DFT results

At the GGA-PBEsol level, rhombohedral Ru₂BiTiO₆ (space group No. 146) shows an E_f of -1.42 eV/atom.
At the GGA-PBEsol level, tetragonal ZnMgSi₂Sb₄ (space group No. 82) shows a reciprocal of the direction-averaged inverse hole effective mass of 0.101 m_e.
According to r²SCAN, Cu2InGaSe4 (space group I-4) has a volume of 23.2 Å³/atom.
At the GGA-PBEsol level, orthorhombic NaCsCl₂ (space group No. 63) shows an electron effective mass of 0.40 m_e.
According to GGA-PBEsol, rhombohedral IrFe (space group No. 166) (under biaxial strain of -3% in the (0001) plane) has a net spin moment of 0.00 μ_B/atom.
At the GGA-PBEsol level, a two-dimensional crystal of arsenic (As) shows an ionisation energy of 4.03 eV.
Experimentally, NaBiO3 (R-3) at ambient pressure has a volume of 14.31 Å³/atom (diffraction). At the GGA-PBE level, ilmenite sodium bismuthate(V) (at p = 1.5 GPa) shows a volume of 14.7 Å³/atom.
According to PBEsol+D3, tetragonal Cd₅S₂Se₂Te (space group No. 119) has a reciprocal of the direction-averaged inverse hole effective mass of 0.214 m_e, an arithmetic mean of the Voigt and Reuss shear moduli of 12.86 GPa, an isotropic Young's modulus in the Voigt–Reuss–Hill (VRH) scheme of 36.18 GPa, a c11 of 87.68 GPa and a c12 of 47.92 GPa.
As measured, GeTe (Fm-3m) has a density of 6.19 g/cm³ (β, cubic) and a = 6 Å (cubic rock-salt). According to GGA-PBEsol, cubic germanium monotelluride (space group No. 225) has a crystallographic density D_x of 6.465 g/cc, an average nearest-neighbor distance of 2.952 Å, a length of lattice vector a of 5.903 Å and a mean distance d_avg of the 6 nearest atoms from the Ge site of 2.952 Å.
In experiments on Cu (Fm-3m) at ambient pressure, the volume is 11.50 Å³/atom (diffraction). At the AM05 level, hcp Cu (space group P63/mmc) (at 4.5 GPa) shows a volume of 11.1 Å³/atom.
According to r2SCAN+rVV10, chalcopyrite AgInS2 (space group I-42d) (-2% biaxial strain in the (110) plane) has a reciprocal of the direction-averaged inverse hole effective mass of 0.359 m_e.
Measurements on FeNi (P4/mmm) find a = 2.533, c = 3.582 Å (tetrataenite, X-ray diffraction). Measurements on FeNi (tetrataenite, P4/mmm) find a density of 8.275 g/cm³ (calculated from cell). At the GGA-PBEsol level, L10 FeNi shows a length of lattice vector a of 2.473 Å, a cell length c of 3.525 Å, a crystallographic density D_x of 8.824 g/cc, an average nearest-neighbor distance of 2.473 Å, a minimum first-shell coordination distance d_min of Ni of 2.473 Å and a longest Ni bond length in the first coordination shell of 2.483 Å.
According to MACE-MPA-0 (machine-learned potential), K6ZnS4 (space group P63mc) (+0.75% uniaxial strain along [11-20]) has a volume of 29.7 Å³/atom.
According to GLLB-SC, vacancy-ordered double perovskite Cs2SnCl6 (space group Fm-3m) (remark: doubtful) has a reciprocal of the direction-averaged inverse hole effective mass of 2.335 m_e.
At the AM05 level, tetragonal RuZrSr₂O₆ (space group No. 87) ([100] axis strained uniaxially by +2.4%) shows a net spin moment of 0.20 μ_B/atom.
According to PET-OMat-S (machine-learned potential), alpha-tungstic oxide (space group No. 129) (under biaxial strain of -1.5% in the (001) plane) has a strain-induced change in total energy of 9.622 meV atom⁻¹ and an avg. in-plane stress (+ = tension) of -7.171 GPa.